First-principles data

1. trigonal Pt2Ge [P31m, trigonal], Na on the Ge site (site 1 of 2), substituted fraction x = 1/9: N12 density of states within about 0.4 eV of the Fermi level 0.401 states/eV per atom
2. orthorhombic La3Ti4O12 [Amm2, orthorhombic]: r²SCAN density of states within about 0.4 eV of the Fermi level 0.250 states/eV per atom
3. rhombohedral Mg4Au3In [R-3m, rhombohedral], Mn on the Mg site (next to 5 Au, 3 In and 6 Mg), 6.25% Mn substitution: HISS density of states within about 0.4 eV of the Fermi level 0.254 states/eV per atom, spin polarisation near the Fermi level -8.37 %, net spin moment of the cell 4.04 μB, largest spin moment on one atom 4.543 μB
4. orthorhombic ordered TiMo0.5W0.5Ge2Si2 [C222, orthorhombic]: HISS density of states within about 0.4 eV of the Fermi level 0.194 states/eV per atom
5. orthorhombic PuPd2Si2 [Fmmm, orthorhombic], neutral Si-site vacancy, 30-atom simulation cell: PBEsol density of states within about 0.4 eV of the Fermi level 1.723 states/eV per atom, spin polarisation near the Fermi level 2.36 %, net spin moment of the cell 0.359 μB, largest spin moment on one atom 4.876 μB
6. monoclinic La6NO5 [C2/m, monoclinic], Sr on the La site (site 1 of 2), substituted fraction x = 1/18: r²SCAN density of states within about 0.4 eV of the Fermi level 0.401 states/eV per atom
7. tetragonal ordered BaMg0.75Zn0.25 [P4/mmm, tetragonal], Ga on the Zn site, substituted fraction x = 1/4: r²SCAN density of states within about 0.4 eV of the Fermi level 0.882 states/eV per atom
8. orthorhombic CaFe3O5 [Cmcm, orthorhombic]: PBEsol density of states within about 0.4 eV of the Fermi level 0.637 states/eV per atom, spin polarisation near the Fermi level -72.33 %, largest spin moment on one atom 3.602 μB; vs lab value: ordered moment = 3.792 μB (for Fe, 5 K, neutron powder diffraction)
9. cubic Cu7BiO12 [Im-3, cubic], neutral Cu-site vacancy (6-fold site), 40-atom simulation cell: HISS density of states within about 0.4 eV of the Fermi level 0.132 states/eV per atom
10. LaZr8 [I4/mmm], neutral He interstitial, 27-atom cell: PBEsol density of states within about 0.4 eV of the Fermi level 1.264 states/eV per atom
11. PtTe [R-3m], Sn substituting for Pt, 25% Sn: OFR2 density of states within about 0.4 eV of the Fermi level 0.571 states/eV per atom
12. monoclinic HfPTe [C2/m, monoclinic], neutral Te-site vacancy, 30-atom simulation cell: r²SCAN density of states within about 0.4 eV of the Fermi level 0.180 states/eV per atom
13. rhombohedral CuAu3InSb [R3m, rhombohedral]: PBEsol density of states within about 0.4 eV of the Fermi level 0.297 states/eV per atom
14. rhombohedral Nb2WCo9 [R3m, rhombohedral]: PBEsol density of states within about 0.4 eV of the Fermi level 0.959 states/eV per atom
15. CaIrO3 [Cmcm], Se substituting for O (4-fold site), 1 in 18: HSE06 density of states within about 0.4 eV of the Fermi level 0.244 states/eV per atom
16. MgLa2CoC [P4/mmm], Al substituting for Co, 1 in 6: r2SCAN+rVV10 density of states within about 0.4 eV of the Fermi level 0.644 states/eV per atom
17. hexagonal WMo2C3 [P-62m, hexagonal], neutral antisite Mo on the W sublattice, 36-atom simulation cell: SCAN+rVV10 density of states within about 0.4 eV of the Fermi level 0.198 states/eV per atom
18. tetragonal Si6C [I-4m2, tetragonal], Ge on the Si site (site 4 of 7), 8.33% Ge substitution: LDA density of states within about 0.4 eV of the Fermi level 0.061 states/eV per atom
19. tetragonal Fe13Ir3 [P4/mmm, tetragonal]: r²SCAN density of states within about 0.4 eV of the Fermi level 0.541 states/eV per atom, spin polarisation near the Fermi level -33.22 %, shear modulus (Hill average) 93.20 GPa, Young's modulus (Hill average) 242.9 GPa, elastic constant C11 287.0 GPa, elastic constant C12 167.2 GPa
20. triclinic ordered Hf0.25Ti0.75MoC2 [P-1, triclinic], Si on the C site (site 2 of 3), substituted fraction x = 1/24: PBEsol (remark: doubtful: the cell isn't fully relaxed) density of states within about 0.4 eV of the Fermi level 0.332 states/eV per atom
21. V2WFe [Fm-3m], neutral W vacancy, 32-atom cell: BEEF-vdW (remark: doubtful: the average over energy may be far from the value at the Fermi level itself, and can even change the other way) density of states within about 0.4 eV of the Fermi level 0.889 states/eV per atom
22. orthorhombic Y4Pd3Ge [Pmm2, orthorhombic], neutral Pd-site vacancy (site 2 of 3), 32-atom simulation cell: MVS density of states within about 0.4 eV of the Fermi level 0.639 states/eV per atom
23. monoclinic ordered Ta0.5Nb0.5MoAs4 [Pm, monoclinic]: LDA density of states within about 0.4 eV of the Fermi level 0.369 states/eV per atom
24. monoclinic Ta2RuSi2 [C2/m, monoclinic], W on the Ta site (10-fold site), substituted fraction x = 1/12: HSE06 density of states within about 0.4 eV of the Fermi level 0.307 states/eV per atom